Simulation summary

Compound, Symmetry, Case, Method, Remark, Result, measured
Rb2NaAs, "P63/mmc, no. 194", -, HSEsol, -, direction-averaged hole mass mh (harmonic mean) 0.869 m_e, -
InGa2V3C3Ge3, -, sheet, MS2, doubtful, E_vac − EF 4.10 eV, -
Ge7S2Se3Te2, "Cm, no. 8", "neutral S-on-Te antisite defect (S_{Te}) (site 2 of 2), 42-atom cell", DFT (PBEsol), -, calculated HOMO-LUMO energy gap ΔEHL 0.200 eV, -
Ta2Nb5, -, "slab model of the (0001) surface, about 13 Å thick ({111} on the underlying cubic axes), with Mo for the outermost Ta", HSE06 hybrid DFT, -, mean density of states in a window of roughly ±0.2 eV centred on EF 1.017 states/eV per atom, -
Zr2Pd4ZnAl, "P-3m1, no. 164", "neutral Al vacancy (V_{Al}), 72-atom cell, from the pure elements", r2SCAN meta-GGA, -, ΔEf 2.49 eV, -
inverse Heusler Mn2CoGa(110) slab, "F-43m, no. 216", 6.0 Å film, HISS, -, calculated band-gap energy 0.00 eV, "bulk Mn2CoGa (F-43m): band gap = 0 eV (metallic, no gap)"
Sc4Rh2AuCu(10-10) slab, "R-3m, no. 166", 5.3 Å film, DFT (PBEsol), -, mean density of states in a window of roughly ±0.2 eV centred on EF 0.832 states/eV per atom, -
Na3Ba3SbBi2, "P-62m, no. 189", -, r2SCAN meta-GGA, -, "elastic stiffness coefficient c44 22.77 GPa; isotropic Poisson ratio (VRH) 0.215; longitudinal acoustic velocity (polycrystalline average) 3.165 km/s; speed of sound (shear waves, polycrystal) 1.906 km/s; elastic Debye temperature θD 188.5 K", -
SnGe6S3Te4, "Cm, no. 8", "neutral S vacancy (V_{S}) (next to 3 Ge), 28-atom cell", ωB97X, -, calculated largest eigenvalue gap in the neighborhood of the Fermi level 3.946 eV; calculated HOMO-LUMO energy gap ΔEHL 3.946 eV, -
K2Pb2AsSb, "P3m1, no. 156", -, DD-RSH-CAM, "doubtful: the k-mesh, or the interpolation on it, may be too coarse", calculated largest eigenvalue gap in the neighborhood of the Fermi level 0.577 eV; calculated HOMO-LUMO energy gap ΔEHL 0.577 eV, -
Ni2CuAl3, "P21/m, no. 11", "neutral Ni vacancy (V_{Ni}) (site 1 of 2), 24-atom cell, from the pure elements", PET-OMat-S (machine-learned potential), -, ΔEf 1.23 eV, -
Ti2V2GaS8, "Imm2, no. 44", -, r2SCAN meta-GGA, -, mean density of states in a window of roughly ±0.4 eV centred on EF 0.255 states/eV per atom; spin polarization near the Fermi level 54.88 %; maximum local spin moment 1.769 μB, -
Mg3PtAu2(101) slab, "P4/mmm, no. 123", 6.0 Å film, PET-OMAD-S (machine-learned potential), -, surface energy γ 1.23 J/m², -
CdZn3Se2Te2(11-20) slab, "P3m1, no. 156", 10.5 Å film, HISS, -, E_vac − E_CBM 3.51 eV, -
Ti2Co2Cu, "P4/mbm, no. 127", -, HISS, -, calculated band-gap energy 0.00 eV, -
CsCuZrSe3, "Cmcm, no. 63", "neutral Zr vacancy (V_{Zr}), 36-atom cell", DFT (PBEsol), "doubtful: the moment doesn't fit the electron count, so bands are partly filled on this k-mesh", cell spin magnetic moment 0.657 μB; maximum local spin moment 0.059 μB, -
Ga6AsSb5, "R3, no. 146", "neutral Sb vacancy (V_{Sb}) (site 2 of 3), 24-atom cell, from the pure elements", DFT (PBEsol), -, ΔEf 2.36 eV, -
MoCo2(10-10) slab, "P63/mmc, no. 194", 8.0 Å film, r2SCAN meta-GGA, -, total magnetic moment per atom 1.21 μB per atom, -
AgAlO2, P63/mmc, "Tl substituting for Al, 1 in 8", HSE06 hybrid DFT, -, substitution energy E_sub 8.37 eV, -
TiTa3, "P4/mmm, no. 123", "neutral Ta vacancy (V_{Ta}) (next to 8 Ta), 32-atom cell, Ti-rich", DFT (PBEsol), -, ΔEf 2.66 eV, -
Pd3AuBi6Sb2, "R-3, no. 148", -, HSE06 hybrid DFT, -, mean density of states in a window of roughly ±0.4 eV centred on EF 0.372 states/eV per atom, -
AgCu3(001) slab, "P4/nmm, no. 129", 13.7 Å film, r2SCAN meta-GGA, -, E_vac − EF 4.33 eV, -
TiTaV2Ge2, P4mm, -, MS-B86bl, -, mean density of states in a window of roughly ±0.4 eV centred on EF 0.483 states/eV per atom, -
Ba2Mg4GaSn3, C222, "Zn substituting for Mg (site 2 of 3), 1 in 12", DFT (PBEsol), -, substitution energy E_sub 0.43 eV, -
Ge2As2Te5, P-3m1, -, r2SCAN meta-GGA, -, calculated largest eigenvalue gap in the neighborhood of the Fermi level 0.296 eV; calculated HOMO-LUMO energy gap ΔEHL 0.296 eV, -
Sn2GeSi, "Ama2, no. 40", -, PET-OMat-S (machine-learned potential), -, elastic Debye temperature θD 249.9 K, -
In2Al2PSb3, "Cm, no. 8", -, DFT (PBEsol), doubtful: the gap is so narrow that the bands may be inverted, direction-averaged hole mass mh (harmonic mean) 0.092 m_e, -
Ba3Sr2Nb4O15, "P3m1, no. 156", -, r2SCAN meta-GGA, doubtful: the cell and its end members may not have kept one structure, mixing energy relative to Ba5Nb4O15 and Sr5Nb4O15 in the P-3m1 structure 9.592 meV/atom, -
Zn3SeTe2(10-10) slab, "P63mc, no. 186", 10.9 Å film, DFT-LDA, -, E_vac − E_CBM 3.96 eV, -
Ca2Pt4Zn3Ga, "P-4m2, no. 115", "neutral Pt vacancy (V_{Pt}) (site 1 of 3), 30-atom cell, from the pure elements", PET-OMAD-S (machine-learned potential), -, ΔEf 1.55 eV, -
ZrTaN3(100) slab, "Pnma, no. 62", 5.7 Å film, HSE06 hybrid DFT, -, calculated smallest direct gap 2.269 eV, -
TaCoAl2, P4/mmm, "(110) surface, 8.0 Å film", DFT (PBEsol), -, surface energy γ 2.35 J/m², -